First-principles data

Compound  Space group  System  Theory  Remark  Result  measured
Sc3PtGa5  P-62m  -  PET-OMat-S (machine-learned potential)  without LO-TO splitting  highest zone-center phonon 229 cm-1  -
BaSi₂  P4₃32  (111) biaxial strain, ε = -2%  HSE06  -  theoretical smallest direct gap 0.352 eV; energy relative to the unstrained cell 9.209 meV/atom; mean in-plane stress, positive in tension -3.031 GPa  BaSi2 (Pnma): smallest direct gap = 1.39 eV (film, 500 nm, 295 K, direct absorption edge from photocurrent spectrum)
CrB-type ScSi  -  uniaxial strain ε = -2% along [010]  HISS  -  lowest optical phonon at the zone centre (negative if imaginary) 203.8 cm⁻¹  -
NaLi₂P  R3m  -  HSE06  -  volume 19.3 Å³/atom  -
Mg5ScPd3Zn3  Imm2  -  HISS  -  density of states within about 0.4 eV of the Fermi level 0.306 states/eV per atom  -
ZrNb₃C₃  R3m  -  PBEsol  -  formation energy -0.63 eV/atom  -
MgIn₂Se₂S₂  P1  -  PBEsol  -  bulk modulus 29 GPa  -
Rb₃AuBr₂  I4/mmm  -  PBEsol  -  bulk modulus 13 GPa  -
EuMn₂Sb₂  P3̄m1  -  PET-OMat-S (machine-learned potential)  not the ground state; without LO-TO splitting  highest zone-center phonon 183 cm-1  -
Zr₂AgIn  P4/mmm  -  OFR2  -  theoretical band gap 0.00 eV  -
CaPbTe₂  R3̄m  -  PBEsol  -  hole mass (harmonic mean over directions) 0.249 m_e; shear modulus (Hill average) 23.86 GPa; Young's modulus (Hill average) 60.26 GPa; elastic constant C11 71.01 GPa; elastic constant C12 21.30 GPa  -
In₂Ga₂NSb₃  Cm  external pressure of 3 GPa  SG4  -  density of states within about 0.2 eV of the Fermi level 0.114 states/eV per atom  -
rhombohedral Sb  -  -  r2SCAN+D3(BJ)  -  volume 31.1 Å³/atom  volume = 29.99 Å³/atom (78 K, diffraction)
Al₃P₂As  Imm2  -  PET-OMAD-S (machine-learned potential)  without LO-TO splitting  highest zone-center phonon 428 cm-1  -
KYTe₂  P3̄m1  -  SG4  -  bulk modulus 29 GPa  -
Cd₄SnSe₅  I4/mmm  uniaxial strain ε = -1% along [110]  r2SCAN  -  volume 23.7 Å³/atom  -
K2O  P42/mnm  -  PBEsol  -  formation energy -1.04 eV/atom  K2O (anti-fluorite, Fm-3m): formation enthalpy = -86.4 kcal/mol, or -1.25 eV/atom (298 K)
Ag3WO3F3  R3  -  HSE06  -  theoretical band gap 3.28 eV  -
Ga₂PSb  R3m  (0001) biaxial strain, ε = -2.4%  HSE06  -  theoretical band gap 0.35 eV  -
Mg₃V₂O₈  Cmce  uniaxial strain ε = +2.4% along [001]  PBE0  -  theoretical smallest direct gap 5.747 eV  unstrained Mg3V2O8 (Cmce): optical gap = 3.85 eV (fundamental absorption boundary, optical absorption)
AsNO  P4̄  -  HSE06  -  theoretical band gap 3.25 eV  -
Al₂Ga₄As₃Sb₃  P3m1  -  PET-OMat-S+D3(BJ) (machine-learned potential)  -  volume 25.8 Å³/atom  -
Ca₄Po₃Te  Pm3̄m  (001) biaxial strain, ε = +2.4%  PBEsol  -  theoretical smallest direct gap 1.344 eV  -
Fe₅Ni  P4/mmm  -  HISS  not the ground state  theoretical band gap 0.00 eV  -
SrCO₃  R3m  -2.25% equibiaxial strain in (112̄0), other strain components zero  HSE06  -  theoretical smallest direct gap 6.582 eV; energy relative to the unstrained cell 6.656 meV/atom; mean in-plane stress, positive in tension -3.295 GPa  -
RhPt₃  P4/mmm  -  r2SCAN  -  volume 14.9 Å³/atom  -
MgLaY  I4mm  [110], [001] shear strain component = +3.38%  LDA  -  theoretical band gap 0.00 eV  -
Zn4S3Se  P-4m2  -  AM05  -  theoretical band gap 1.82 eV  -
CdHgO₂  R3̄m  -  r2SCAN  -  elastic constant C11 103.9 GPa; elastic constant C12 56.89 GPa; elastic constant C13 81.41 GPa; elastic constant C33 285.3 GPa; elastic constant C44 -0.75 GPa  -
Cd₄SSe₃  P4̄m2  -  r2SCAN  -  theoretical band gap 1.12 eV  -
CO₂  R3̄m  -  rVV10  -  lowest optical phonon at the zone centre (negative if imaginary) 154.1 cm⁻¹  -
Mg₂CdZnSe₄  Cm  +1.6% equibiaxial strain in (001), other strain components zero  HSE06  -  theoretical smallest direct gap 2.503 eV  -